At the GGA-PBE level, SrPbSn2O6 (P4/mmm, #123) shows a mean electron mass of 0.21 m_e. At the MACE-MPA-0 (machine-learned potential) level, ZnSiS3 (R3c, #161) shows an elastic constant C44 of 3.06 GPa. At the HSE06@PBE level, orthorhombic SiS2 (Ibam) (+0.8% biaxial strain in the (001) plane) shows a calculated smallest direct gap of 4.137 eV. At the mBJ level, double perovskite Ba2NiWO6 (remark: doubtful) shows a hole mass (harmonic mean over directions) of 0.792 m_e. When CuI (F-43m) is measured, the volume is 29.08 Å³/atom (diffraction). According to rSCAN, zinc-blende CuI has a volume of 27.7 Å³/atom. According to WC, CdAuP3 (C2/m, #12) ((010) plane strained biaxially by -1%) has a volume of 19.6 Å³/atom. At the GGA-PBE level, BiFeTe3 (Pm-3m, #221) (remark: doubtful) shows a net moment of 0.53 μB/atom. According to r²SCAN, Cd2GaTaAs4 (Pmm2) (remark: without LO-TO splitting) has a top optical phonon of 259 cm-1. According to GGA-PBE, ordered HgS0.5Te0.5 (P4/mmm, #123) (at 3 GPa) has a density of states within about 0.2 eV of the Fermi level of 0.426 states/eV per atom and a mean Fermi velocity of 7.193 10⁵ m/s. According to MACE-MPA-0 (machine-learned potential), W2MoSi6 (Fmmm) (-1.5% uniaxial strain along [001]) has an energy relative to the unstrained cell of 5.324 meV/atom and a uniaxial stress, positive in tension of -8.434 GPa. At the PBE+D3(BJ) level, ZrPtS4 (P2/m, #10) (uniaxially strained by +2% along [001]) shows an energy relative to the unstrained cell of 2.000 meV/atom and a uniaxial stress, positive in tension of 1.604 GPa. According to GFN1-xTB (tight binding), In2GaAl3P6 (P3m1, #156) has an elastic constant C44 of 25.30 GPa, a Poisson's ratio (Hill average) of 0.303, a Vickers hardness (empirical estimate) of 4.806 GPa, a longitudinal speed of sound in a polycrystal of 5.766 km/s, a transverse speed of sound in a polycrystal of 3.064 km/s and an elastic Debye temperature of 357.9 K.